r2SCAN gives the Au2Ni3Ca3 (01-12) surface (R-3m) (spin-restricted) a surface energy of 1.02 J/m2.
r2SCAN+rVV10 gives ScU3Sb5 (P63/mcm) a density of 9.73 g/cm³, an energy above competing phases of -33 meV/atom, a cohesive energy of 4.79 eV/atom and a states at Fermi level of 0.59 per eV per atom.
PBEsol predicts that NiB (nickel monoboride) (P63/mmc) has a volume of 8.1 Å³/atom. In experiments on NiB (Cmcm), the volume is 8.02 Å³/atom (diffraction).
r2SCAN, against HSE06's band edges gives interstitial H in AgCu2TaTe2S2 (I-4m2) a defect's donor level, below the conduction-band bottom of 1.20 eV, a defect's acceptor level, above the valence-band top of 1.01 eV, a defect's deepest level, from the nearer band edge of 1.01 eV and a formation energy of interstitial H⁺ at the valence-band top of 1.11 eV.
an estimate of Ce³⁺'s light (r2SCAN+U ΔSCF and a learned potential's force constants, scaled to measurement) gives CaAl2O4 (monocalcium aluminate) (Pmmn) an estimated energy of Ce³⁺'s 5d-4f emission of 3.12 eV.
r2SCAN gives TiBe2 (titanium diberyllide) (P6/mmm) a density of 3.21 g/cm³, a cohesive energy of 4.26 eV/atom and a states at Fermi level of 0.586 per eV per atom. In the lab, TiBe2 (Fd-3m) shows a density of 3.262 g/cm³ (X-ray density).
HSE06 predicts that GaAg5Si2O8 (P-4) has a calculated least direct gap of 2.48 eV and a calculated band gap with spin-orbit coupling of 1.88 eV.
r2SCAN predicts that Cu3AsTe4 (P-43m) has a net moment of 0.00 μB/atom.
a hydrogen-like model (on r2SCAN+rVV10's band mass) predicts that the H(i) defect in Sn2CdMgAs4 (I-4) (remark: a hydrogen-like estimate) has a defect's deepest level, from the nearer band edge of 0.01 eV and a defect's donor level, below the conduction-band bottom of 0.01 eV.
r2SCAN+rVV10 gives Ca3SrSe2S2 (I4/mmm) a net moment of 0.00 μB/atom.
r2SCAN gives PbHfO3 (lead hafnate) (R3c) a shear modulus of 66 GPa and a Young's modulus of 161 GPa.
HSE06 gives GaSeI (R3m) a calculated band gap of 0.90 eV.
band alignment in G0W0 (on r2SCAN's bands) predicts that the SnTi3O8 (10-1) surface (P2) (remark: a learned potential puts a cut that couldn't be used 0.43 J/m² lower) has an ionisation energy by G0W0 of 9.47 eV and an electron affinity by G0W0 at the most stable face of 5.28 eV.
r2SCAN predicts that HfScGe (I4/mmm) has a volume of 20.3 Å³/atom.
r2SCAN predicts that Ti8Hg4Mg8O11 (R-3m) has a volume of 12.6 Å³/atom.
r2SCAN+D4 predicts that WTe5S4O30 (P-1) has a volume of 12.4 Å³/atom.